Simulation summary

| formula | space group | functional | volume [Å³ per atom] | observed |
|---|---|---|---|---|
| LaIrGe3 | I4mm | r²SCAN | 20.0 | - |
| orthorhombic ZnSc2S | Cmcm, No. 63 | r²SCAN | 18.5 | - |
| orthorhombic NbI2Cl2 | Immm, No. 71 | HSE06+D3 | 28.7 | - |
| rhombohedral Rh3Sm2Ge | R-3m, No. 166 | r²SCAN | 18.1 | - |
| hexagonal GaCdTb | P-62m, No. 189 | r²SCAN | 22.0 | - |
| orthorhombic Cu2Se3 | Fdd2, No. 43 | HSE06+D3 | 19.4 | - |
| wurtzite ZnO | P6_3mc, No. 186 | r2SCANh | 11.7 | volume = 11.90 Å³/atom (293 K, diffraction) |
| LaSc2S4 | Pnma | r²SCAN | 21.2 | - |
| orthorhombic RbPO3 | Pna2_1, No. 33 | HSE06+D3 | 17.3 | RbPO3 (P21/c): volume = 16.50 Å³/atom (diffraction) |
| rhombohedral Bi3AsTe6 | R3m, No. 160 | r2SCAN+rVV10 | 33.2 | - |
| triclinic Li2Mn3B3O9 | P-1, No. 2 | r2SCAN+U | 10.5 | - |
| trigonal MnLaSbO6 | P312, No. 149 | r²SCAN | 13.2 | - |